Simulation summary

r²SCAN run on Ti4SnZrHf2O16 (C2, No. 5) finished: conduction-band effective mass = 2.15 m_e
SCAN run on ordered Sn0.375Si0.25Ge0.375 (Cm, No. 8) finished: density of electronic states g(E) within roughly 0.4 eV on either side of the Fermi level = 0.143 states/eV per atom, energy of mixing ΔE_mix (reference states: Sn3Ge5 and Sn3Si5, both in space group Cm) = 5.046 meV per atom
r²SCAN run on Mg2CdZnSO3 (Pm) finished: conduction-band effective mass = 0.27 m_e
HSE06@PBE run on HfSi3O8 (C2/m) finished: calculated widest band gap in the vicinity of the Fermi level = 5.492 eV, calculated HOMO-LUMO gap = 5.492 eV
BLYP run on (110) ordered In0.5Al0.5N surface (I-42d, No. 122), 4.9-Å-thick slab finished: calculated smallest valence-to-conduction band gap at the same k-point = 0.832 eV; vs observed: In0.5Al0.5N (alloy, wurtzite, P63mc): optical gap = 2.56 eV (film, sputtered on sapphire, degenerate n-type 10^20-10^21 cm-3, Burstein-Moss shifted)
MACE-MPA-0 (machine-learned potential) run on Ti2N2S (Cmc21) finished: arithmetic mean of the Voigt and Reuss shear moduli = 17.20 GPa, Young's modulus E in the Hill approximation = 40.48 GPa, Γ-point frequency of the computational cell's topmost phonon branch = 643.6 cm-1
MACE-MPA-0 (machine-learned potential) run on (11-20) layered TiLiO2 surface, 8.6-Å-thick slab finished: surface energy σ = 1.2 J/m²
PBE+D3(BJ) run on InGaSe2 (R3m) finished: elastic tensor component C13 = 12.57 GPa, elastic tensor component C33 = 35.73 GPa, elastic tensor component C44 = 10.49 GPa
GGA-PBEsol run on B2 cobalt monoaluminide, neutral Al monovacancy, 32-site supercell (remark: doubtful: the average over energy may be far from the value at the Fermi level itself, and can even change the other way) finished: density of electronic states g(E) within roughly 0.4 eV on either side of the Fermi level = 0.412 states/eV per atom
PBE+D3(BJ) run on SeS5 (C2, No. 5) finished: V/N = 24 Å3/atom
MACE-MPA-0 (machine-learned potential) run on Pt2GeSi (P21/m), (010) surface, 7.3 Å film finished: surface energy σ = 1.2 J/m²
r²SCAN run on (100) ordered KCl0.6Br0.4 surface (C2/m, No. 12), 19.9-Å-thick slab finished: E_vac − E_VBM = 6.6 eV
r²SCAN run on ordered SnS0.5Se1.5 (P21/m, No. 11), freestanding sheet, 2-layer slab finished: calculated band gap = 1.1 eV
vdW-DF run on (11-20) Al2NP surface (R3m, No. 160), 5.2-Å-thick slab finished: E_vac − E_VBM = 5.2 eV
GGA-PBE run on tetragonal zinc(II) fluoride, Ag replacing Zn, 12.5% Ag doping, +1.6% biaxial strain in the (001) plane finished: calculated widest band gap in the vicinity of the Fermi level = 2.212 eV, calculated HOMO-LUMO gap = 0.000 eV; vs observed: undoped ZnF2 (P42/mnm): band gap = 7.0 eV
DFT-LDA run on indium(II) selenide (R3m, No. 160), freestanding sheet, 3-layer slab finished: calculated band gap = 0.6 eV; vs observed: InSe (gamma, layered, R3m): optical gap = 1.9 eV (few layers, 2 layers, photoluminescence)
GGA-PBEsol run on Ru2Sb2TeS (P21, No. 4) finished: conduction-band effective mass = 0.62 m_e
GGA-PBE run on SnZrLaKO6 (I4/mmm, No. 139) finished: ΔHf = -2.6 eV/atom
DFT-LDA run on ordered Sn0.125Ge0.875 (P-43m, No. 215) finished: speed of sound (longitudinal, polycrystalline) = 4.820 km/s, transverse wave speed cT in a polycrystalline solid = 2.914 km/s, Debye temperature from elastic constants = 336.3 K
optB86b-vdW run on Nb2HfCN2 (P-3m1, No. 164), Na replacing Hf, 1 out of 4 (remark: doubtful: it includes the strain energy of another functional's geometry) finished: ΔE_sub = 1.5 eV
GGA-PBE run on (001) AlMoB MAB phase surface, 10.8-Å-thick slab (remark: doubtful: it includes the strain energy of another functional's geometry) finished: surface energy σ = 2.8 J/m²
GGA-PBEsol run on Sn2Ni3Ag2 (C2/m, No. 12) finished: V/N = 17 Å3/atom
PBE+D3(BJ) run on ZnMg2O3 (Immm, No. 71), neutral O monovacancy (site 2 of 2), biaxial ε∥ = +1.5% in (001) ({110} in cubic indices), 30 atoms/cell, μi from the pure elements (remark: doubtful: it includes the strain energy of another functional's geometry) finished: E_f = 6.0 eV
SCAN run on (0001) Mo4Ta surface (R-3m, No. 166), 18.2-Å-thick slab (remark: doubtful: it includes the strain energy of another functional's geometry) finished: surface energy σ = 3.0 J/m²
GGA-PBEsol run on orthorhombic InS (Pnnm), (010) surface, 5.3 Å film finished: WF = 4.6 eV
DFT-LDA run on cuprostibite (dicopper antimonide), (001) face, 18.5-Å-thick slab (remark: doubtful: it includes the strain energy of another functional's geometry) finished: surface energy σ = 0.7 J/m²
GGA-PBEsol run on (11-20) CoRh surface (R-3m, No. 166), 3.9-Å-thick slab finished: density of electronic states g(E) within roughly 0.2 eV on either side of the Fermi level = 1.672 states/eV per atom, spin polarization ratio near the Fermi energy = -29.57 %, largest on-site spin moment = 2.050 μ_B
DFT-LDA run on MgZn2O3 (P3m1), neutral Zn interstitial, under +0.75% of biaxial strain in the (0001) plane ({111} on the underlying cubic axes), 24-atom cell, from the pure elements (remark: doubtful: it includes the strain energy of another functional's geometry) finished: E_f = 2.9 eV
r²SCAN run on W2NbZr3N6 (Cm, No. 8) finished: ΔHf = -1.1 eV/atom
GGA-PBE run on niobium(III) nitride, (11-20)-cut slab, about 9 Å thick, with scandium in place of the outermost niobium finished: WF = 2.7 eV
r²SCAN run on Ga6TeSe2S3, sheet (remark: doubtful) finished: E_vac − E_VBM = 6.3 eV
DFT-LDA run on rutile-type iridium(IV) oxide, Sb replacing Ir, 1 out of 8 finished: density of electronic states g(E) within roughly 0.4 eV on either side of the Fermi level = 0.422 states/eV per atom